Calculated properties

PbSbSe2I [C2/m, No. 12] by r²SCAN → calculated minimum vertical band gap 1.234 eV
1T-NbSe2 [P-3m1, No. 164] by HSE06+D3(BJ) → V/N 19.9 Å³/atom [experiment: NbSe2 (P-6m2): volume = 22.24 Å³/atom (diffraction)]
C10H14N4O3 [P-1, No. 2], under an applied pressure of 2 GPa by PBEsol+D3(BJ) (remark: doubtful) → m_h* (harmonic average over directions) 6.644 m_0
Al3Rh2 [P-3m1, No. 164] by r²SCAN → V/N 15.3 Å³/atom
HfZrTi4Mo2C6 [Pm] by PET-OMat-S (machine-learned potential) → bulk modulus B 194 GPa
C2N4O4S3 [C2/c], -3% biaxial strain in the (001) plane by HSE06+D3 → calculated minimum vertical band gap 2.701 eV, strain energy E_s 2.754 meV per atom, ⟨σ_∥⟩ (tension positive) -0.769 GPa
CdMg3O4 [Cmmm, No. 65] by r2SCAN+rVV10 → formation energy -2.52 eV per atom
Cu3Co4Fe [Pmmm, No. 47], (100) in-plane biaxial strain of +1% by r2SCAN-L → calculated band-gap energy 0.00 eV